DFT (PBE) run on monoclinic HgMgSe5Zn3 [Cm], on the lattice of MgHgZn3S5 finished: calculated minimum direct band gap = 0.669 eV
DFT (LDA) run on KLaTi2O6 [P4/mmm], +2.4% biaxial strain in the (001) plane, other dimensions held finished: calculated minimum direct band gap = 1.877 eV
DFT (r2SCAN) run on gamma-N5P3 [Imm2], -2.4% uniaxial strain along [001] finished: calculated minimum direct band gap = 3.807 eV
DFT (PBEsol) run on rhombohedral Al3N8Sc5 [R-3m], -1.5% uniaxial strain along [1-100] finished: calculated minimum direct band gap = 1.379 eV
GW (G0W0 from LDA) run on cubic BaO3Zr [Pm-3m] finished: calculated minimum direct band gap = 5.020 eV [lab value: smallest direct gap = 4.89 eV (cubic perovskite, UV-visible transmittance)]
HSE06@PBE run on NaAs [P212121], at 3 GPa finished: calculated minimum direct band gap = 1.243 eV
DFT (PBE) run on trigonal As2K2S6Sn [P-3] finished: calculated minimum direct band gap = 1.237 eV
DFT (PBEsol) run on rhombohedral LiNaNb2O6 [R3] finished: calculated minimum direct band gap = 3.238 eV
DFT (r2SCAN) run on cubic In3N4Sc [P-43m] finished: calculated minimum direct band gap = 1.339 eV
rev-vdW-DF2 run on trigonal HgPbSSe [P3m1] finished: calculated minimum direct band gap = 0.396 eV
DFT (r2SCAN) run on Al2GeSiO7 [Cm], +1% biaxial strain in the (001) plane, other dimensions held finished: calculated minimum direct band gap = 4.062 eV
GW (G0W0 from PBEsol) run on orthorhombic GeO4Si [Cmmm], +3% uniaxial strain along [010], other dimensions held finished: calculated minimum direct band gap = 4.639 eV
hybrid DFT (HSE06) run on GaN, on the lattice of AlN finished: calculated minimum direct band gap = 3.734 eV [lab value: unstrained GaN (2H, P63mc): band gap = 3.4 eV]
HSE06@PBE run on trigonal C2GeSi [P-3m1] finished: calculated minimum direct band gap = 2.345 eV
WC run on tetragonal NaNbO3 [P4/mbm] finished: calculated minimum direct band gap = 1.975 eV [lab value: NaNbO3 (Pbcm): smallest direct gap = 4.45 eV (295 K, spectroscopic ellipsometry)]
DFT (PBE) run on trigonal AlAsGaSb [P3m1], +1.6% uniaxial strain along [0001] (remark: doubtful: the gap is so narrow that the bands may be crossed or inverted) finished: calculated minimum direct band gap = 0.069 eV
hybrid DFT (HSE06) run on Sn2SSe3 [P3m1], at 6 GPa finished: calculated minimum direct band gap = 1.145 eV
GW (G0W0 from PBE) run on Al4AsP3 [P-43m], +0.75% biaxial strain in the (111) plane finished: calculated minimum direct band gap = 1.873 eV
DFT (PBEsol) run on marcasite-type As2Ru, +2.4% biaxial strain in the (001) plane finished: calculated minimum direct band gap = 0.763 eV
GW (G0W0 from LDA) run on cubic CaCl2 [Fm-3m] finished: calculated minimum direct band gap = 7.765 eV [lab value: CaCl2 (Pnnm): band gap = 10.5 eV (single crystal, XPS and quantum yield)]
PBE+U run on cubic Hf3O8Sn [Pm-3m] finished: calculated minimum direct band gap = 0.501 eV
GLLB-SC run on tetragonal O2Zr, at 2 GPa finished: calculated minimum direct band gap = 7.270 eV [lab value: O2Zr (tetragonal, P42/nmc): smallest direct gap = 5.87 eV (film, nanostructure, 5 nm layers in Al2O3 nanolaminate, Al2O3 absorption subtracted, optical transmission and reflection)]
GW (G0W0 from LDA) run on cuprite-type Ag2O finished: calculated minimum direct band gap = 1.089 eV [lab value: band gap = 1.46 eV]
DFT (PBE) run on monoclinic O2Si [C2/c], -1.6% biaxial strain in the (010) plane finished: calculated minimum direct band gap = 5.647 eV [lab value: unstrained O2Si (P42/mnm): optical gap = 8.75 eV (single crystal, 290 K, optical absorption threshold)]
HSE06@PBE run on orthorhombic As2PbS4 [Pnma] finished: calculated minimum direct band gap = 1.560 eV
hybrid DFT (HSE06) run on orthorhombic O6Pb2ScTa [Amm2], +1.2% biaxial strain in the (010) plane finished: calculated minimum direct band gap = 4.089 eV
revPBE run on tetragonal HfS4Ti [P-4m2] finished: calculated minimum direct band gap = 0.384 eV
PBE0@PBE run on orthorhombic S2SeZn3 [Imm2], -2% biaxial strain in the (010) plane finished: calculated minimum direct band gap = 3.646 eV
HSE06@PBE run on orthorhombic GeN4Si2 [Imma] finished: calculated minimum direct band gap = 3.156 eV
DFT (LDA) run on rhombohedral BiSScTe2 [R3m] finished: calculated minimum direct band gap = 0.498 eV
GLLB-SC run on orthorhombic S3SeSn2 [Imm2], +2.4% uniaxial strain along [100], other dimensions held finished: calculated minimum direct band gap = 1.876 eV
GW (G0W0 from PBE) run on monoclinic H4MgO4Zn [P2/m], +2.4% biaxial strain in the (100) plane finished: calculated minimum direct band gap = 5.539 eV